rock salt silver chloride, manganese-on-silver substitution, 1 out of 16 by GGA-PBEsol => unit-cell parameter a 5.471 Å, average nearest-neighbor distance at the 6-coordinate dopant site 2.524 Å, change in average atomic volume 1.280 %
Ti2Sn [P63/mmc] by GGA-PBEsol => unit-cell parameter a 4.691 Å, c lattice constant 5.566 Å; vs expt.: a = 4.653, c = 5.7 Å (diffraction)
FeTaO4 (iron(III) tantalate) [P21/c] by r²SCAN (remark: not the ground state) => unit-cell parameter a 5.585 Å, b 4.702 Å, c lattice constant 5.607 Å, density 7.429 g/cm^3, mean nearest-neighbour (NN) spacing 1.980 Å, lattice parameter β (conventional cell) 114.0 deg
TiMoS4 [P-6m2], Re substituting for Mo, 1 in 4 by rev-vdW-DF2 => unit-cell parameter a 3.232 Å, c lattice constant 12.00 Å, average nearest-neighbor distance at the 6-coordinate dopant site 2.408 Å, change in average atomic volume -1.320 %
TiS [P63/mmc] by GGA-PBEsol => unit-cell parameter a 3.207 Å, c lattice constant 6.412 Å; vs expt.: a = 3.3, c = 6.44 Å (NiAs type, low-temperature form)
orthorhombic KCNS, calcium-on-potassium substitution, 12.5% Ca substitution by r²SCAN => unit-cell parameter a 6.617 Å, b 6.554 Å, c lattice constant 7.436 Å, average nearest-neighbor distance at the 4-coordinate dopant site 2.514 Å, change in average atomic volume -3.496 %
α-titanium nitride iodide [Pmmn], bromine-on-iodine substitution, 1 out of 8 by PBE+D3(BJ) => unit-cell parameter a 3.487 Å, b 3.939 Å, c lattice constant 8.827 Å, average nearest-neighbor distance at the 2-coordinate dopant site 2.626 Å, change in average atomic volume -1.049 %
Co4GeSi3 [R3] by GGA-PBE => unit-cell parameter a 6.336 Å, c lattice constant 7.818 Å